DFT results

According to GW (G₀W₀@PBE), TiGeO4 (Cmmm) has a calculated direct band gap of 2.735 eV.
According to HSE03, monoclinic Lu4AlNbO10 (Cc) (+3% isotropic strain within the (001) plane) has a calculated direct band gap of 4.925 eV.
According to vdW-DF, tetragonal MgSnO3 (P4mm) has a calculated direct band gap of 1.467 eV.
At the HSE06@PBE level, chalcopyrite AgGaSe2 (I-42d) shows a calculated direct band gap of 1.096 eV. Experiment gives it a band gap of 1.83 eV (chalcopyrite, 300 K).
According to DFT (r2SCAN), monoclinic Mg5Sn2O7 (C2/m) (using the Mg5Zn2O7 cell parameters) has a calculated direct band gap of 0.834 eV.
At the DFT (PBEsol) level, orthorhombic BaAg2ZrTe4 (Cmm2) (4 GPa) shows a calculated direct band gap of 1.002 eV.
At the HSEsol level, In3GaP4 (P-43m) shows a calculated direct band gap of 1.365 eV. In the lab, In0.75Ga0.25P (P63mc) shows a band gap of 1.6 eV (nanostructure, 10 K, photoluminescence assigned to band-to-band emission).
At the GFN1-xTB (tight binding) level, monoclinic ZrSi2N4 (Pm) (uniaxial strain ∥ [010]: -1.2%) shows a calculated direct band gap of 1.399 eV.